Calculated properties

| compound | space group | system | functional | remark | result | experiment |
|---|---|---|---|---|---|---|
| orthorhombic calcium zirconate | Pnma, no. 62 | - | vdW-DF2 | - | bulk modulus 145 GPa | bulk modulus = 154 GPa (GdFeO3-type perovskite, isothermal, from high-pressure compression) |
| KCu3S2 | C2/m, no. 12 | - | SCAN | - | formation energy -0.57 eV per atom | - |
| calcium fluoride (CaF2) | Fm-3m, no. 225 | - | PBE+D3 | - | elastic constant C33 160 GPa; elastic constant C44 30.7 GPa; elastic constant C66 30.7 GPa | C44 = 33.8 GPa (single crystal, 295.5 K), C66 = 33.8 GPa (fluorite, single crystal) |
| Ga2SnGeS6 | Fdd2 | - | PBE0 | - | theoretical band gap 2.80 eV | - |
| AgNbO3 | Pbcm | - | optB88-vdW | - | volume 12.4 Å³ per atom | volume = 12.15 Å³/atom (292 K, diffraction) |
| copper sulfate (CuSO4) | Pnma, no. 62 | - | LDA | - | volume 10.8 Å³ per atom | volume = 11.36 Å³/atom (diffraction) |
| MnV2O4 | Fd-3m | - | revTPSS | - | net magnetic moment 0.14 μB per atom | saturation moment per atom = 0.3 μB (spinel) |
| β-NaFeO2-type lithium thioindate | - | - | r²SCAN+rVV10 | - | cohesive energy 3.73 eV per atom | - |
| hcp terbium | P63/mmc, no. 194 | - | AM05 | - | bulk modulus 41 GPa | bulk modulus = 39.9 GPa (α, hcp, isothermal) |
| beta-gallium(III) selenide | - | - | LAK | - | lattice constant a 6.821 Å; lattice constant b 11.999 Å; lattice constant c 6.800 Å; cell angle β 108.61 degrees | a = 6.661, b = 11.652, c = 6.649 Å (X-ray powder diffraction, on the paper's own axes) |
| SrHI3O9 | P21/c, no. 14 | - | PBE0 | - | lattice constant a 7.114 Å; lattice constant b 16.330 Å; lattice constant c 7.444 Å; cell angle β 92.59 degrees | - |
| cotunnite-type lead bromide | Pnma, no. 62 | - | PBE0 | - | theoretical least direct gap 4.79 eV | band gap = 4.23 eV (from exciton spectrum) |
| LiCu3TiS4 | P-43m, no. 215 | - | SCAN | - | volume 18.0 Å³ per atom | - |
| α-cadmium sulfate | - | - | vdW-DF-cx | - | volume 12.2 Å³ per atom | volume = 12.12 Å³/atom (diffraction) |
| KB3O5 | P21/c | - | PBE | - | volume 12.6 Å³ per atom | - |
| AuTeI | P21/c, no. 14 | - | optB88-vdW | - | lattice constant a 7.266 Å; lattice constant b 7.731 Å; lattice constant c 7.449 Å; cell angle β 105.95 degrees | a = 7.313, b = 7.624, c = 7.255 Å (crystal structure determination, on the paper's own axes) |
| A15 triniobium aluminide | Pm-3n, no. 223 | - | LDA | - | net magnetic moment 0.00 μB per atom | - |
| lanthanum calcium oxyborate (Ca4LaO(BO3)3) | Cm, no. 8 | - | HSEsol | - | volume 12.6 Å³ per atom | volume = 13.01 Å³/atom (diffraction) |
| Li2WO3(TeO3) | P21/c, no. 14 | - | r²SCAN+D4 | - | volume 12.0 Å³ per atom | volume = 12.21 Å³/atom (293 K, diffraction) |
| Bi6Cu3S10I | Pnma, no. 62 | - | r²SCAN | - | cohesive energy 3.18 eV per atom | - |
| LaPO4 | P21/c | - | HSE06 | of the electrons alone, at long wavelengths | refractive index 1.78; birefringence 0.0589 | refractive index = 1.785 (monazite, at 589 nm, least principal value) |
| Ca5(BO3)3F | Cm, no. 8 | - | optB88-vdW | - | formation energy -3.27 eV per atom | - |
| YGa | Cmcm, no. 63 | - | RPBE | - | lattice constant a 4.385 Å; lattice constant b 11.016 Å; lattice constant c 4.112 Å | a = 4.302, b = 10.86, c = 4.073 Å (diffraction, on the paper's own axes) |
| yttrium gallium garnet (Y3Ga5O12) | - | - | PBE | - | lattice constant a 12.412 Å | a = 12.27 Å (garnet) |
| dolerophanite (copper oxysulfate) | - | - | rev-vdW-DF2 | - | formation energy -0.98 eV per atom | formation enthalpy = -223.8 kcal/mol (single crystal, 298 K) |
| K2Hg(CN)4 | Fd-3m | - | PBE0 | - | elastic constant C33 21.9 GPa; elastic constant C44 3.1 GPa; elastic constant C66 3.1 GPa | - |
| α-tellurium dioxide | - | - | HSEsol | - | volume 14.4 Å³ per atom | volume = 14.66 Å³/atom (diffraction) |
| C | Fd-3m | - | vdW-DF3-opt2 | - | isotropic shear modulus 522 GPa; isotropic Young's modulus 1123 GPa; isotropic Poisson's ratio 0.0758; elastic constant C11 1059 GPa; elastic constant C12 132 GPa; elastic constant C13 132 GPa | shear modulus = 535 GPa (diamond, isotropic average), Young's modulus = 1180 GPa (diamond), Poisson's ratio = 0.07 (diamond, 298 K), C11 = 1100 GPa (diamond), C12 = 125 GPa (diamond, single crystal, 298 K, adiabatic) |
| Th3P4-type hafnium(IV) nitride | - | on the r2SCAN structure | RPA | - | bulk modulus 242 GPa | bulk modulus = 227 GPa (cubic (c-Hf3N4)) |
| beta-GaS | P63/mmc | on the r2SCAN+rVV10 structure | G0W0 and the Wannier-Mott model, for the lowest exciton, which may be dark or indirect | estimated for the indirect exciton, with the direct one at 3.07 eV, and with the binding by the Wannier–Mott model | theoretical optical gap 2.70 eV | band gap = 2.5 eV |
| scandium fluoride (ScF3) | Pm-3m, no. 221 | - | HSEsol | - | bulk modulus 103 GPa | bulk modulus = 60 GPa (powder, high-pressure diffraction in silicone oil) |
| D03 Fe3Ga | - | - | r²SCAN+rVV10 | - | net magnetic moment 1.90 μB per atom | - |